crystal & symmetry & experiment & theory & remark & theoretical band gap [eV] \\
\hline
Pb4SeS3 & R-3m & - & G0W0 with spin-orbit coupling & - & 0.45 \\
smirnite (Bi2O5Te) & - & band gap = 3.21 eV & HSE06 & - & 3.14 \\
SrLa7Cu4Sn4O24 & Pm & - & r2SCAN & - & 0.00 \\
SnIn4Se8 & R3m & - & r2SCANh & - & 0.57 \\
IrCoCa2O6 & P21/c & - & HSE06 & - & 0.97 \\
Ca3Sr5Si4 & Pm & - & HSE06 & - & 0.84 \\
Cd2OS & I-42d & - & HSE06 & - & 1.34 \\
Sc2TiCo5B2 & P4/mbm & - & r2SCAN & - & 0.00 \\
BaSiP2O8 & C2/m & - & HSE06 & - & 7.40 \\
MgGeAs2 & I-42d & - & HSE06+D3 & - & 1.78 \\
Co2Tc5 & R-3m & - & r2SCAN & - & 0.00 \\
BaAlBO3F2 & P-62c & optical gap = 7.52 eV (UV absorption edge) & HSE06 & - & 8.30 \\
GaZnAgTe3 & C2221 & - & HSE06 & - & 1.46 \\
NaInS2 & R-3m & band gap = 2.3 eV & DD-r2SCANH with spin-orbit coupling & - & 3.41 \\
In2MgGeN4 & Pc & - & HSE06 & - & 2.16 \\
Sm3SiS6Cl & P21 & - & HSE06 & 4f levels left out & 2.67 \\